Formula; Space group; Case; lab value; Theory; Remark; Result
FeB-type TiB; -; -; "formation enthalpy -160.25 kJ/mol (single crystal, 298.15 K, reduced from 2340 K using estimated entropy and heat capacity; uncertainty 38 kJ/mol, Knudsen effusion mass spectrometry)"; MACE-MPA-0 (machine-learned potential); -; energy of formation -0.8 eV/atom
orthorhombic Co2 Mg1 Ni2 Zr1; Imm2; 1 + 1 superlattice; -; HSE06; doubtful: the cells may be in different spin or electronic states, so their differences needn't come from the stated change; net moment 0.7 μB/atom
hexagonal Ag1 Al2 Hg1 O4; P-6m2; -; -; GGA-PBEsol; -; density of states within about 0.4 eV of the Fermi level 0.315 states/eV per atom
wurtzite ZnO; -; -; shear modulus 43 GPa (wurtzite, Voigt average from measured single-crystal stiffnesses), Young's modulus 119 GPa (ceramic, 298 K, 0.5% porosity), C11 209.7 GPa (single crystal, 300 K), C12 117 GPa (wurtzite, 298 K), C13 104 GPa (zincite, single crystal, 298 K), C33 218 GPa (zincite, single crystal, 298 K); PET-OMat-S+D3(BJ) (machine-learned potential); -; "shear modulus (Hill average) 43.44 GPa; Young's modulus (Hill average) 117.7 GPa; elastic constant C11 194.8 GPa; elastic constant C12 111.1 GPa; elastic constant C13 100.3 GPa; elastic constant C33 207.7 GPa"
orthorhombic Ag1 Cu1; Cmmm; -; -; PET-OMat-S (machine-learned potential); -; volume 15 Å³/atom
monoclinic Mg2 N4 Si1 Sn1; Pm; 2 + 2 superlattice; -; SCAN; -; calculated band gap 1.5 eV
trigonal Hf1 Sn1 Te4; P3m1; 1 + 1 superlattice; -; r²SCAN; -; volume 34 Å³/atom
orthorhombic Pb1 Pt10 Sn1; Pmmm; 1 + 1 superlattice; -; r²SCAN; -; "density 19.40 g/cm³; mean distance to the nearest neighbour 2.803 Å; lattice constant a 3.976 Å; lattice constant b 4.071 Å; lattice constant c 12.04 Å; mean distance from Sn to its 12 nearest neighbours 2.823 Å"
FeB-type TiSi; Pnma; -; band gap 0 eV (metallic, no gap); r²SCAN; -; calculated band gap 0.0 eV
orthorhombic N1 Sn1 Ti3; Cmcm; -; -; GGA-PBEsol; -; bulk modulus 150 GPa
orthorhombic Cr2 Mo1 Ni2 W1; Pmma; 2 + 2 superlattice; -; GGA-PBEsol; -; volume 12 Å³/atom
MnP-type ZrTe; Pnma; -; -; r²SCAN; -; density of states within about 0.4 eV of the Fermi level 0.444 states/eV per atom
CsKV2N4; F-43m; -; -; HSE06; -; calculated band gap 1.3 eV
hexagonal Y2O3; P-3m1; -; Y2O3 (Ia-3): band gap 5.5 eV; GGA-PBEsol; -; calculated band gap 4.1 eV
orthorhombic Ag1 Al4 Co1 Ni1 Pt1; Pmm2; 2 + 2 superlattice; -; GGA-PBEsol; -; volume 13 Å³/atom
tetragonal As1 In4 P2 Sb1; I-4; -; -; HSE06; -; "lattice constant a 6.112 Å; lattice constant c 12.18 Å; density 5.238 g/cm³; mean distance to the nearest neighbour 2.604 Å; mean distance from In to its 4 nearest neighbours 2.647 Å"
monoclinic Br1 Ce1 Cs1 I5 K1; Cm; 1 + 1 superlattice; -; GGA-PBEsol; -; volume 43 Å³/atom
orthorhombic Ag6 Cu4 Sc1 Zr1; Pmn2_1; 2 + 2 superlattice; -; r²SCAN; -; density of states within about 0.4 eV of the Fermi level 0.472 states/eV per atom
trigonal Nb1 Ti1; P-3m1; 4 + 4 superlattice; -; r²SCAN; -; density of states within about 0.4 eV of the Fermi level 1.284 states/eV per atom
ScPtPdZn; I-4m2; -; -; GGA-PBEsol; -; volume 15 Å³/atom
LaYNi2Au; Amm2; 3 + 3 superlattice; -; r²SCAN; -; volume 20 Å³/atom
tetragonal Ba1 Cu1 Li1 O2; P-4m2; 2 + 2 superlattice; -; r²SCAN; -; mean electron mass 0.49 m_e
BaInSnH; P3m1; -; -; GGA-PBEsol; -; mean electron mass 0.04 m_e
monoclinic Ag1 Co1 Ti1 W1; Pm; -; -; HSE06; -; density of states within about 0.4 eV of the Fermi level 0.426 states/eV per atom